DFT results

DFT-PBEsol run on Sn2Si3GeP8 (Pm, No. 6) finished: volume per atom = 22.0 Å³ per atom
DFT-PBEsol run on NbMnCoGa (F-43m, No. 216) finished: volume per atom = 12.7 Å³ per atom
Tersoff (force field) run on Ge5Si (Imm2), -3% uniaxial strain along [100] finished: volume per atom = 21.8 Å³ per atom
PET-OMAD-S (machine-learned potential) run on CaAu2Si2 (I4/mmm, No. 139) finished: volume per atom = 18.5 Å³ per atom; vs observed: volume 18.70 Å³/atom (diffraction)
DFT-PBE run on ordered Sn0.125Si0.875C (Pm, No. 6), -0.75% biaxial strain in the (001) plane finished: volume per atom = 11.0 Å³ per atom
DFT-PBEsol run on TaRuCoAl (P4mm, No. 99), at 6 GPa finished: volume per atom = 13.3 Å³ per atom
DFT (LDA) run on HfSn2S3Se3 (P3m1, No. 156) finished: volume per atom = 22.6 Å³ per atom
PET-OMat-S (machine-learned potential) run on ordered NiGe0.5Si0.5 (Pmc21, No. 26), -1.2% uniaxial strain along [100] finished: volume per atom = 12.9 Å³ per atom
SevenNet-l3i5+D3(BJ) (machine-learned potential) run on ordered WSe0.5Te1.5 (P3m1, No. 156), -1.6% biaxial strain in the (0001) plane finished: volume per atom = 22.8 Å³ per atom
DFT (LDA) run on NaMoO3 (Pm-3m) finished: volume per atom = 11.3 Å³ per atom
rigid-ion Morse (force field) run on ScAlO3 (R3m, No. 160), -2% uniaxial strain along [11-20] finished: volume per atom = 10.2 Å³ per atom; vs observed: unstrained ScAlO3 (Pnma): volume 9.30 Å³/atom (diffraction)
rev-vdW-DF2 run on MoReTe4 (P-6m2, No. 187) finished: volume per atom = 25.5 Å³ per atom